DFT results

crystal, space group, theory, volume per atom [Å³/atom], experiment
holmium gallium oxide Ho3GaO6, #36, r2SCAN, 13, volume = 13.25 Å³/atom (diffraction)
Sr4CuZnW2O12, #83, r2SCAN, 12, -
strontium cyanate, #161, r2SCAN, 12, volume = 12.28 Å³/atom (diffraction)
chromium tin fluoride CrSn2F6, #2, r²SCAN+U+rVV10, 15, -
magnesium iron oxide Mg3Fe2O7, #36, r²SCAN+U, 10, -
RhPO4, Imma, r2SCAN, 12, -
CuGaTeSe, #9, r²SCAN+rVV10, 24, -
lanthanum copper manganese sulfide La4Cu6MnS10, #2, r2SCAN, 19, volume = 19.36 Å³/atom (diffraction)
Co3Cr4(PO4)6, #2, r²SCAN+U, 11, volume = 10.71 Å³/atom (diffraction)
InB5O8(OH)2, #5, r2SCAN, 8, -
RbSbBrF3, P-1, r2SCAN, 23, volume = 22.29 Å³/atom (diffraction)
calcium nickel oxide Ca2Ni9O13, #12, r²SCAN+U, 10, -
Mo2Si4O7(PO4)4, #2, r²SCAN+U, 14, volume = 13.73 Å³/atom (diffraction)
CsTiF4, P4/nmm, r²SCAN+U, 17, volume = 16.91 Å³/atom (diffraction)
vanadium monoxide, #59, r²SCAN+U, 10, VO (Fm-3m): volume = 8.74 Å³/atom (diffraction)
SrCu2GeS4, #154, r2SCAN, 21, SrCu2GeS4 (P32): volume = 20.81 Å³/atom (diffraction)